Computed values

## hexagonal Cs2KAs in P63/mmc
self-consistent phonons (a learned potential corrected by r2SCAN+rVV10, on DFT's structure as the potential relaxed it when warm) results
σ^A (600 K, SCPH, r²SCAN+rVV10-corrected ML potential): 0.45
degree of anharmonicity σ at 600 K from SCPH with a machine-learned potential corrected to r2SCAN, neglecting zero-point vibrations: 0.44

## triclinic YAl2AsSe6 in P1
at 0 K, r2SCAN+rVV10 results
maximum clamped Pockels coefficient r^S: 21.31 pm/V
clamped Pockels figure of merit n³r maximised over direction: 434.7 pm/V
max. n³r^S/ε (ε parallel to the field): 25.96 pm/V

## normal spinel Mg2SnO4
r2SCAN results
electron effective mass m*: 0.32 m_e

## Ti4NbTc in C2/m
PBEsol results
magnetic moment: 0.0 Bohr magnetons per atom

## orthorhombic Na2MoO4 in Fddd, temperature: 300
self-consistent phonons (a learned potential corrected by PBEsol, on DFT's structure as the potential relaxed it when warm) results
static frequency of the softest superlattice mode at 300 K from SCPH using an interatomic potential corrected to PBEsol: 12 1/cm
static SCPH frequency of the lowest cell-doubling mode at 300 K with a PBEsol-corrected potential: 32 1/cm
lowest optical phonon frequency at Γ in the static limit at 300 K from SCPH with a PBEsol-corrected interatomic potential: 28 1/cm
static frequency ω of the lowest-lying q = 0 optical phonon (if a polar mode) at T = 300 K by SCPH on a PBEsol-corrected potential: 28 1/cm
anharmonicity measure σ at 300 K (SCPH, PBEsol-corrected potential): 0.26
V(300 K) from SCPH with a PBEsol-corrected MLIP: 15.56 Å^3/atom
measured: Na2MoO4 (Fd-3m): volume = 13.50 Å³/atom (298 K, diffraction)

## hexagonal LiNi3Sn2 in P6/mmm
r2SCAN results
ρ_el-ph (T = 300 K, lowest-resistivity direction): 5.43 μΩ-cm
maximum-to-minimum directional resistivity ratio: 5.11
ρ_ph(77 K) from Ziman's formula with r2SCAN: 1.93 μΩ-cm
r2SCAN relative temperature coefficient of the electron-phonon resistivity, d(ln ρ)/dT, at 300 K: 0.36 % per K
Drude momentum relaxation time at T = 300 K calculated with r²SCAN: 22.4 fs
r2SCAN plasma frequency: 4.32 eV

## Ba3WO5Cl2 in Amm2
r2SCAN+rVV10 results
magnetic moment: 0.0 Bohr magnetons per atom

## tetragonal Cu2BeSiSe4 in I-4
the Wannier-Mott model (on r2SCAN's masses and permittivity) results
Wannier-Mott exciton radius: 31.3 Å
exciton binding energy in the hydrogenic Wannier model: 0.030 eV